| Compound | Symmetry | experiment | Functional | Remark | Result |
|---|---|---|---|---|---|
| NiCo2Mn3(PO4)6 | P1 | - | r2SCAN+U | - | me* (16° from [1−10]) 1.1 m_0; conduction-band effective mass at 16° from the normal to the (001) plane 1.1 m_0; me* (3° from [110]) 1.2 m_0 |
| La₄BiAsTe₂ | P2/m, no. 10 | - | r2SCAN+rVV10 | - | Bader partial charge averaged over La sites 1.56 e; Bader partial charge averaged over Bi sites -1.61 e; Bader partial charge averaged over As sites -1.83 e; Bader partial charge averaged over Te sites -1.39 e |
| Rb₂BiHBr₆ | Cm, no. 8 | - | r2SCAN+rVV10 | - | electron occupation of the 4p subshell per rubidium atom 6.0; centre of gravity of the occupied Rb 4p states with respect to the top of the valence band -9.60 eV; electron occupation of the 6s subshell per bismuth atom 2.0; centre of gravity of the occupied Bi 6s states with respect to the top of the valence band -9.35 eV; electron occupation of the 6p subshell per bismuth atom 2.1; electron occupation of the 1s subshell per hydrogen atom 0.6 |
| Li₃ErSb₂ | P-3m1, no. 164 | - | HSE06 hybrid DFT | 4f levels left out | calculated direct band gap 1.40 eV |
| La₅Au₂O₂ | Fmmm, no. 69 | - | r2SCAN+rVV10 | - | heat of formation -1.75 eV per atom |
| Ca2NiAl4Si2 | I4/mmm | - | r2SCAN meta-GGA | - | interband imaginary permittivity ε″ at 0.5 eV 19; interband imaginary permittivity ε″ at 0.75 eV 18; interband imaginary permittivity ε″ at 1 eV 14; interband imaginary permittivity ε″ at 1.25 eV 8.7; interband imaginary permittivity ε″ at 1.5 eV 9.2; interband imaginary permittivity ε″ at 2 eV 20 |
| KH₂SCl | Pmma, no. 51 | - | r2SCAN+rVV10 shifted to the HSE06 gap | - | refractive index n (λ → ∞) 1.59; ion-clamped dielectric constant 2.52; refractive index n (λ = 589 nm) 1.61; static electronic birefringence 0.091; refractive-index anisotropy at 589 nm 0.098; νd 40 |
| FeB4O7 | P21/m | - | r2SCAN+U | - | average Bader volume of Fe 9.8 Å³; average Bader volume of B 1.2 Å³; average Bader volume of O 11.1 Å³ |
| Mn₅V₄O₁₂ | C2/c, no. 15 | - | r2SCAN+U | - | energy above the convex hull 10 meV per atom; calculated density 4.76 g cm⁻³ |
| CaY₂ZrO₆ | R3, no. 146 | - | r2SCAN meta-GGA | - | closest Zr–O contact distance 2.08 angstrom; closest Y–O contact distance 2.20 angstrom; closest Ca–O contact distance 2.29 angstrom |
| Sc₃Ni₂Si₃ | Cmcm, no. 63 | volume 15.80 Å³/atom (diffraction) | r2SCAN meta-GGA | - | cell volume per atom 15.6 Å^3/atom |
| SrIn2P2 | P63/mmc | - | r2SCAN+SOC | - | spin splitting ΔEVB 0.00 meV; k-linear spin-splitting coefficient of the valence band 0.00 eV Å; spin splitting of the conduction band 0.00 meV; linear spin-splitting coefficient of the conduction band 0.00 eV Å |
| Na₂CeCoF₈ | P2/m, no. 10 | - | r2SCAN+U | - | EFG tensor eigenvalue Vzz for Na 0.59 ×10²¹ V/m²; EFG asymmetry (Na) 0.83; absolute value of eQV_zz/h at the sodium nucleus 1.48 MHz; highest nuclear quadrupole resonance frequency of sodium 0.819 MHz; EFG tensor eigenvalue Vzz for Co 4.68 ×10²¹ V/m²; EFG asymmetry (Co) 0.75 |
| HoCuS2 | Pnma | - | r2SCAN meta-GGA | - | electron occupation of the 5d subshell per holmium atom 1.9; electron occupation of the 3d subshell per copper atom 9.7; centre of gravity of the occupied Cu 3d states with respect to the top of the valence band -1.86 eV; electron occupation of the 3p subshell per sulfur atom 4.8; centre of gravity of the occupied S 3p states with respect to the top of the valence band -3.28 eV |
| RbCaCl₃ | I4/mcm, no. 140 | - | r2SCAN+rVV10 | - | electron occupation of the 4p subshell per rubidium atom 6.0; centre of gravity of the occupied Rb 4p states with respect to the top of the valence band -8.34 eV; electron occupation of the 3p subshell per chlorine atom 5.8; centre of gravity of the occupied Cl 3p states with respect to the top of the valence band -0.89 eV |
| LaYCo4B4 | P4/mmm | - | r2SCAN meta-GGA | - | interband imaginary permittivity ε″ at 0.5 eV 46; interband imaginary permittivity ε″ at 0.75 eV 27; interband imaginary permittivity ε″ at 1 eV 32; interband imaginary permittivity ε″ at 1.25 eV 23; interband imaginary permittivity ε″ at 1.5 eV 20; interband imaginary permittivity ε″ at 2 eV 16 |